Formula  Symmetry  Case  lab value  Functional  Remark  Result
Ba2AuN  R3m  (11-20) surface, 4.0 Å film  -  r²SCAN  -  ionization potential 2.8 eV
GaSe2TeY4  P2/m, #10  Ga_Se^× center (site 2 of 2), 32-site supercell, all Δμ = 0 relative to the elemental phases  -  HSE  doubtful: it includes the strain energy of another functional's geometry  formation energy 2.7 eV
As2Ca6Ni  P-62m, #189  -  -  r2SCAN+rVV10  doubtful: it includes the strain energy of another functional's geometry  E_f -0.7 eV per atom
SnSO  P213  -  -  r²SCAN  -  E_onset (α = 10 μm⁻¹) 2.176 eV; 589 nm reflectivity 27.27 %; real part of the complex refractive index at 589 nm 3.118; real part of the complex refractive index at 193 nm 2.731; k (193 nm) 2.047
AlGaScZn  Pmmm, #47  Sc_Al^× center, 32-atom simulation cell  -  SG4  -  average DOS within approximately ±0.4 eV of the Fermi level 0.390 states/eV per atom
Ba2O4Ti  P21/c, #14  -  formation enthalpy -2243 kJ/mol  r2SCAN+rVV10  doubtful: it includes the strain energy of another functional's geometry  E_f -3.3 eV per atom
ordered Cd0.5Zn0.5S  Pna21, #33  -  -  PET-OMAD-S+D3(BJ) (machine-learned potential)  -  mean atomic volume 21 A^3/atom
CN2Zr6  P-31m, #162  (10-10) surface, 4.9 Å thin film  -  r2SCAN+SOC  -  work function 3.0 eV
BiCoLa3  R-3m, #166  Al_Co center, 1 of 7 replaced  -  PET-OMat-S (machine-learned potential)  -  substitution energy E_sub 2.0 eV
FeIr7  I4/mmm, #139  Ru_Fe center, 1 of 4 replaced  -  GGA-PBEsol  doubtful  net magnetic moment of the simulation cell (spin only) 2.58 μB
AuInY  P31m, #157  Au_Y^× center, 27-atom simulation cell  -  HSE  -  average DOS within approximately ±0.4 eV of the Fermi level 0.369 states/eV per atom
BaSr2Mn2Si4O14  C2  -  -  DD-PBE0  -  computed widest gap in the density of states around E_F 4.684 eV; computed E_LUMO − E_HOMO 4.684 eV; largest single-site spin moment (m_max) 3.493 μB
Ag2AuIn  I-4m2, #119  (100) surface, 8.3 Å thin film  -  MS1  doubtful: it includes the strain energy of another functional's geometry  surface energy σ 0.9 J/m2
SnSi5C6  R3  -  -  GGA-PBEsol  -  elastic constant C13 60.64 GPa; elastic constant C33 487.8 GPa; elastic constant C44 130.7 GPa; Poisson's ratio (Hill) 0.189; Vickers hardness (empirical model) 24.21 GPa
Cl2HLa  R3m, #160  atomically thin sheet, 2 monolayers  -  rVV10  doubtful  CBM depth below vacuum 3.7 eV
Ag2CaO4  I41/a, #88  Cu_Ag center, 1 of 8 replaced  -  PBEsol+DMFT  -  largest persistent d-electron local moment in the paramagnet 0.014 μB; largest instantaneous d-shell moment m_inst 0.818 μB
CoFe3Mn  I4mm, #107  V_Fe^× center (next to 4 Fe and 4 Mn), 25-site supercell, all Δμ = 0 relative to the elemental phases  -  mBEEF  doubtful: it includes the strain energy of another functional's geometry  formation energy 2.0 eV
Ca2NF  Fd-3m  (001) surface, 9.9 Å film  -  HSE  -  average nearest-neighbor distance 2.391 Å; vertical distance between the film's topmost and bottommost nuclei 7.522 Å; shortest interatomic distance 2.317 Å
HfIrNi  P21/m, #11  -  -  r²SCAN  -  lattice constant a 4.186 Å; b-axis length 4.989 Å; lattice parameter c 4.942 Å; ρ 15.25 g/cm3; average nearest-neighbor distance 2.593 Å; mean bond length at the Hf site for 15-fold coordination 3.000 Å
Au4Pd3  Immm, #71  (010) surface, 7.9 Å thin film  -  optB88-vdW  -  work function 5.6 eV
Co6Ga5Ge  Cmmm, #65  -  -  GGA-PBEsol  -  E_f -0.3 eV per atom
1T-S2Ta  P-3m1, #164  -  -  HSE06+D3(BJ)  -  average DOS within approximately ±0.4 eV of the Fermi level 0.361 states/eV per atom
Co2GaIr2Ti2Zn  P-4m2, #115  -  -  GGA-PBEsol  -  average DOS within approximately ±0.4 eV of the Fermi level 0.471 states/eV per atom; electron spin polarization in an energy window around E_F 37.70 %; largest single-site spin moment (m_max) 0.568 μB
AlTa6Ti8  R-3, #148  (10-11) surface, 11.8 Å thin film  -  SG4  -  computed band gap 0.0 eV
Cu6MgO8  Fm-3m, #225  Mg_Cu^× center, 30-atom simulation cell  -  GGA-PBEsol  -  average DOS within approximately ±0.4 eV of the Fermi level 0.410 states/eV per atom
PPdSc  Pnma, #62  (001) surface, 3.7 Å thin film  -  r²SCAN  -  surface energy σ 1.6 J/m2
Cu6MnO8  I4/mmm  Li substituting for Cu, 1 in 12  -  r2SCAN+rVV10  doubtful: it includes the strain energy of another functional's geometry  substitution energy E_sub -1.9 eV
Ti3TaC2N2  R-3m  V substituting for Ta, 1 in 4  -  MS-PBEl  -  average DOS within approximately ±0.4 eV of the Fermi level 0.372 states/eV per atom
filled β-Mn-type Mo3NPt2  -  (001) surface, 3.4 Å thin film  -  HSE  doubtful: it includes the strain energy of another functional's geometry  surface energy σ 2.8 J/m2
Al2CNb3  P4132, #213  Cr_Nb center, 1 of 24 replaced  -  r²SCAN  doubtful  substitution energy E_sub 1.3 eV
Ca2MoN3  P-1, #2  (001) surface, 11.8 Å thin film  -  vdW-DF-C09  -  CBM depth below vacuum 2.8 eV
ordered TaAs0.4P0.6  P-6m2, #187  V_Ta^× center (site 3 of 3), 30-atom simulation cell  -  HSE  -  average DOS within approximately ±0.4 eV of the Fermi level 0.360 states/eV per atom